Ga2AlAsSb2 (space group P3m1) was studied in DFT-HSE06, where its polycrystalline shear modulus in the Voigt-Reuss-Hill approximation equals 36.34 GPa, its isotropic Young's modulus in the Voigt–Reuss–Hill (VRH) scheme equals 90.31 GPa, its elastic stiffness constant C11 equals 110.9 GPa, its elastic stiffness constant C12 equals 33.14 GPa, its elastic stiffness constant C13 equals 28.82 GPa and its elastic stiffness constant C33 equals 123.2 GPa.
monoclinic nitrogen(IV) oxide (space group #14) was studied in PBEsol+D3 (remark: without LO-TO splitting), where its highest phonon wavenumber at q = 0 (without LO–TO splitting) equals 1766 cm-1. As measured, NO2 (Im-3) has a highest zone-centre phonon of 1724 cm⁻¹ (Raman).